Simulation summary

We ran PBEsol on Sn incorporated on the Al sublattice (Sn_Al) in RuCuAl2 in P4/mmm (1 in 16) and found that its near-Fermi-level density of states (DOS, window half-width ≈ 0.4 eV) is 0.302 states/eV per atom.
In experiments on bulk InSe (P63/mmc), the band gap is 1.34 eV (12 K, photoluminescence). When a 2D slab of beta-InSe (2 layers) is calculated with PBEsol+D3, the theoretical band-gap energy is 1.12 eV.
When the (110) surface of antifluorite Na2Se (4.8 Å film) is calculated with PBEsol, the ionization potential is 4.39 eV.
We ran PET-OMAD-S (machine-learned potential) on Hg5STe4 in Imm2 and found that its E_f is -0.13 eV atom⁻¹.
When In incorporated on the Ca sublattice (In_Ca) in CaF2 in Pnma (1 in 8) is calculated with HSE06@PBE, the theoretical highest occupied to lowest unoccupied eigenvalue gap is 1.193 eV, the total spin magnetic moment of the cell is 0.993 μB and the largest single-site spin moment (m_max) is 0.334 μB.
When CsFe2As2 in I4/mmm is calculated with PW91, the magnetic moment is 0.35 μB per atom.
We ran MACE-MPA-0+D3(BJ) (machine-learned potential) on ScGaO3 in R3c and found that its bulk modulus is 179 GPa.
We ran PBEsol on a neutral N monovacancy (V_N) (site 2 of 4) in YInSc4N6 in Cmmm (24-atom cell) and found that its theoretical highest occupied to lowest unoccupied eigenvalue gap is 0.000 eV.
When CoCuGe2 in Pmn21 is calculated with PBEsol, the near-Fermi-level density of states (DOS, window half-width ≈ 0.2 eV) is 0.396 states/eV per atom, the shear modulus (VRH average) is 57.49 GPa and the E_VRH is 151.9 GPa.
When ordered Y2Hf1.5Zr0.5O7 in R-3m is calculated with SevenNet-l3i5 (machine-learned potential), the average volume per atom is 13.3 A^3/atom.
When ScInGa2O6 in R3 is calculated with PBE, the average volume per atom is 11.2 A^3/atom.
We ran PBE on HfTiMoN3 in Pm and found that its E_f is -1.20 eV atom⁻¹.
When RbBe2BO3F2 (R32) is measured, the optical gap is 8.18 eV (UV absorption edge). When RbBe2BO3F2 in R32 is calculated with PBE, the theoretical largest energy gap near the Fermi level is 5.936 eV and the theoretical highest occupied to lowest unoccupied eigenvalue gap is 5.936 eV.
When neutral antisite Hf on the Ti sublattice (Hf_Ti) in Hf2AlTiC4 in Pmmm (32-atom cell, from the pure elements) is calculated with PET-MAD-S 1.6 (machine-learned potential), the formation energy E_f is -0.36 eV.
We ran r²SCAN on Fe substituting for Ni (6-fold site) in YNi5 in P6/mmm (10% Fe) and found that its near-Fermi-level density of states (DOS, window half-width ≈ 0.4 eV) is 0.871 states/eV per atom, its spin polarization around the Fermi energy is -56.19 %, its total spin magnetic moment of the cell is 6.501 μB and its largest single-site spin moment (m_max) is 2.936 μB.
When Fe incorporated on the Ga sublattice (Fe_Ga) in chalcopyrite In0.5Ga0.5P in I-42d (1 in 8) is calculated with PBEsol, the lattice parameter a is 5.638 Å, the lattice constant c is 11.25 Å, the average distance from the dopant site to its 4 nearest neighbors is 2.248 Å and the per-atom volume change ΔV/V0 is -0.908 %.